CTaW (space group R3m, no. 160) was studied in PW91, where its density of states within about 0.2 eV of the Fermi energy equals 0.513 states/eV per atom and its mean Fermi velocity ⟨v_F⟩ equals 5.156 10⁵ m/s.

Within r2SCAN, rhombohedral elemental antimony (space group R-3m, no. 166) (+1% biaxial strain in the (10-10) plane) is found to have a V/N of 32 Å³/atom. Experimentally, unstrained Sb (R-3m) has a volume of 30.14 Å³/atom (diffraction).

B3NP2 (space group Imm2, no. 44) was studied in PET-OMat-S (machine-learned potential), where its bulk modulus K equals 191 GPa.

Within PET-OMat-S (machine-learned potential), Al3NP2 (space group Imm2, no. 44) is found to have a G_H of 56.77 GPa, a modulus of elasticity (Hill average) of 143.4 GPa, a Poisson's ratio ν_H in the Hill approximation of 0.263, a hardness (Vickers, empirical estimate) of 8.573 GPa, a longitudinal acoustic velocity (polycrystalline average) of 8.252 km s⁻¹ and an aggregate shear-wave velocity V_S of 4.682 km s⁻¹.

Co3Li2NaO6 (space group C2/m, no. 12) was studied in PBEsol, where its bulk modulus K equals 156 GPa.

zinc-blende AlP (space group F-43m) (+3% biaxial strain in the (001) plane) was studied in PBEsol, where its crystallographic density D_x equals 2.292 g/cm³, its avg. NN distance r_NN equals 2.391 Å, its shortest P nearest-neighbour distance equals 2.391 Å, its longest P–neighbour distance in the first coordination sphere equals 2.391 Å and its strain component in the direction normal to (001) equals -3.230 %. When unstrained AlP (cubic, F-43m) is measured, the density is 2.4 g/cm³ (300 K).

indium monoiodide (space group Cmcm, no. 63) (at 2 GPa) was studied in LDA, where its V/N equals 31 Å³/atom. As measured, InI (Cmcm) at ambient pressure has a volume of 37.20 Å³/atom (diffraction).

Within bond-order (force field), wurtzite ZnTe (space group P63mc) is found to have a V/N of 27 Å³/atom. Experimentally, it has a volume of 27.59 Å³/atom (diffraction).

fluorite-type lutetium dihydride (space group Fm-3m, no. 225) (+0.75% biaxial strain in the (001) plane) was studied in r2SCAN, where its V/N equals 10 Å³/atom. Experimentally, unstrained LuH2 (Fm-3m) has a volume of 10.62 Å³/atom (diffraction).

ceria (ceric oxide) (+2% uniaxial strain along [111]) was studied in WC, where its theoretical energy band gap equals 1.9 eV. Experimentally, unstrained CeO2 (Fm-3m) has a band gap of 3.2 eV (approximate value).

Within GW (G0W0@PBE), GeSi3 (space group P-4m2) is found to have a theoretical direct gap E_g,dir of 1.144 eV.

w-boron nitride was studied in GLLB-SC, where its average electron effective mass equals 0.43 m_e.

Within PBE, rock-salt NaF (space group Fm-3m) is found to have a bulk modulus K of 45 GPa. When it is measured, the bulk modulus is 46.5 GPa (NaCl structure, 298 K, adiabatic).

Within r2SCAN, rock-salt BaTe (space group Fm-3m) (-0.75% uniaxial strain along [001]) is found to have a V/N of 44 Å³/atom. Measurements on unstrained BaTe (Fm-3m) find a volume of 42.62 Å³/atom (diffraction).

Within PBEsol, CRuZr2 (space group P63/mmc, no. 194) is found to have a density of states within about 0.2 eV of the Fermi energy of 0.677 states/eV per atom, a G_H of 81.84 GPa, a modulus of elasticity (Hill average) of 214.6 GPa, an elastic modulus C11 of 306.7 GPa, an elastic modulus C12 of 102.0 GPa and an elastic modulus C13 of 135.5 GPa.

BInN2 (space group P-4m2, no. 115) (+0.5% biaxial strain in the (001) plane) was studied in PBEsol, where its bulk modulus K equals 215 GPa.

AlRhRuTa (space group P4mm, no. 99) was studied in PET-OMat-S (machine-learned potential), where its bulk modulus K equals 210 GPa.

antifluorite dimagnesium silicide was studied in LDA, where its theoretical direct gap E_g,dir equals 1.971 eV. Measurements on it find a smallest direct gap of 2.27 eV (antifluorite, E0 transition at k = 0, tentative assignment, electroreflectance).

Within PBEsol, Mg3LuSc2 (space group P-3m1) is found to have a density of states within about 0.4 eV of the Fermi energy of 1.068 states/eV per atom, a G_H of 27.31 GPa, a modulus of elasticity (Hill average) of 69.39 GPa, a highest zone-center phonon frequency of the computed cell of 253.9 1/cm, a mixing energy relative to MgLu and MgSc in the Pm-3m structure of 5.871 meV atom⁻¹ and a Poisson's ratio ν_H in the Hill approximation of 0.271.

B1 strontium monoselenide was studied in PBEsol, where its V/N equals 30 Å³/atom. In the lab, it shows a volume of 30.23 Å³/atom (diffraction).

Within PBEsol, Ga2InSb3 (space group I-4m2, no. 119) is found to have a bulk modulus K of 48 GPa.

Within GLLB-SC, CuS2Sc (space group P3m1, no. 156) (+1.6% uniaxial strain along [0001], other dimensions held) is found to have an average electron effective mass of 0.78 m_e.

Within PBE, LuO8P2Y (space group I-4m2, no. 119) is found to have a G_H of 63.33 GPa, a modulus of elasticity (Hill average) of 164.6 GPa, a highest zone-center phonon frequency of the computed cell of 1024 1/cm, a Poisson's ratio ν_H in the Hill approximation of 0.299, a longitudinal acoustic velocity (polycrystalline average) of 6.522 km s⁻¹ and an aggregate shear-wave velocity V_S of 3.491 km s⁻¹.

Within PBEsol, L12 Pt3Zn is found to have a lattice parameter a of 3.875 Å, a crystallographic density D_x of 18.57 g/cm³, an avg. NN distance r_NN of 2.740 Å and a mean Zn–neighbor distance (12 nearest neighbors) of 2.740 Å. As measured, Pt3Zn (Pm-3m) has a = 3.893 Å (diffraction).